First-principles data

Crystal, Space group, Method, Remark, Volume [Å³ per atom], lab value
Ba3Er2P4S16, Pbcn, vdW-DF2, -, 27, "volume = 24.56 Å³/atom (293 K, diffraction)"
orthorhombic terbium manganite (TbMnO3), No. 62, LDA, -, 11, volume = 11.43 Å³/atom (diffraction)
orthorhombic CsTmCdTe3, No. 63, r2SCAN+D4, -, 37, "volume = 36.54 Å³/atom (293 K, diffraction)"
A15 Nb3Al, Pm-3n, revTPSS, -, 17, -
orthorhombic disilver tungstate (Ag2WO4), No. 34, r2SCAN+D4, -, 13, -
L12-ordered CoPt3, -, HSEsol, -, 14, volume = 14.06 Å³/atom (diffraction)
triclinic niobium(V) bromide (NbBr5), No. 2, RPBE, it relaxed far from the starting structure, 53, "volume = 30.28 Å³/atom (215 K, diffraction)"
half-Heusler HfPtSn, -, r2SCAN+D4, -, 21, volume = 20.94 Å³/atom (diffraction)
C40 niobium disilicide, -, HSE06, -, 14, volume = 14.60 Å³/atom (diffraction)
CdI2-type magnesium diiodide, No. 164, HSEsol, -, 35, "volume = 34.18 Å³/atom (150 K, diffraction)"
TaPt3, P21/m, PBE, -, 16, volume = 15.35 Å³/atom (diffraction)
CaFe4Sb12, Im-3, rVV10, -, 24, -
orthorhombic Sr2SnS3F2, No. 62, r2SCAN+rVV10, -, 21, volume = 20.79 Å³/atom (diffraction)
tetragonal bismuth(III) oxybromide, -, vdW-DF3-opt2, -, 21, volume = 20.64 Å³/atom (diffraction)
tetragonal CsAuBr3 perovskite, I4/mmm, r2SCAN, -, 35, -
B2 thallium monochloride, -, vdW-DF3-opt2, -, 28, volume = 29.68 Å³/atom (diffraction)